We ran DSH+SOC on monoclinic hafnium zirconate (HfZrO$_4$) (space group Pc) (+1% (001) biaxial strain) and found that its calculated minimum direct band gap is 6.839 eV.

We ran PBE0 on tetragonal SnZnRb$_2$Te$_4$ (space group I$\bar{4}$2m) and found that its bulk elastic modulus is 16 GPa.

We ran r2SCAN on B4AlP3As2 (space group R3m) and found that its mass per unit volume is 3.678 g cm⁻³, its average nearest-neighbor distance is 2.040 angstrom, its a is 3.396 angstrom, its c is 42.43 angstrom and its B-site bond length averaged over the 4 nearest neighbours is 2.056 angstrom.

We ran SOGGA on trigonal rubidium hexachlorostannate(IV) (Rb$_2$SnCl$_6$) (space group P$\bar{3}$m1) and found that its mean atomic volume is 28.7 A^3/atom. In the lab, Rb2SnCl6 (Fm-3m) shows a volume of 28.94 Å³/atom (diffraction).

We ran HSE06+D3(BJ) on La2In2Se5S (space group Cm) and found that its heat of formation is -1.37 eV per atom.

We ran HSE06 on tetragonal ZnIr$_2$Y$_3$ (space group P4/mmm) (constrained to the Y$_3$Ir$_2$Au lattice) and found that its calculated E$_{gap}$ is 0.00 eV.

We ran r²SCAN+SOC on cubic RhBa$_2$ (space group Fm$\bar{3}$m) (constrained to the Sr$_2$Rh lattice) and found that its density of states N(E) averaged over approximately E$_F$ ± 0.2 eV is 0.676 states/eV per atom.

When tetragonal Cu$_2$MgSiS$_4$ (space group I$\bar{4}$2m) (+2.25% (001) biaxial strain) is calculated with ωB97X, the calculated E$_{gap}$ is 7.64 eV. Experimentally, unstrained Cu2MgSiS4 (Pmn21) has a band gap of 3.2 eV (powder, UV/Vis/NIR diffuse reflectance).